First-principles data

SCAN+rVV10 gives the (11-20) surface plane of Lu2O2Se (lutetium oxyselenide) (P6_3/mmc) (film thickness 7.4 Å) a calculated band gap of 2.5 eV. HSEsol predicts that DyTl (Pm-3m) has a calculated band gap of 0.0 eV. DFT-HSE06 gives RhCo2Al4 (R-3m) a calculated band gap of 0.0 eV. DFT-HSE06 gives Zn2Ge2P3As (C2) a calculated band gap of 1.9 eV. HSEsol predicts that Au3In3Sb(10-11) (R-3) (film thickness 13.2 Å) has a calculated band gap of 0.0 eV. DFT-HSE06 gives Ga2BN2P(1 0 0) (Imm2) (film thickness 9.6 Å) a calculated band gap of 2.6 eV. N12-SX predicts that a nanosheet of ZrSe2 (zirconium diselenide) (R-3m) (3 layers thick) has a calculated band gap of 1.1 eV. When ZrSe2 (P-3m1) is measured, the band gap is 1.1 eV (film, doped, 1 layer, 300 K, ARPES). DFT-HSE06 gives Hf2RhZn (P4/mmm) a calculated band gap of 0.0 eV.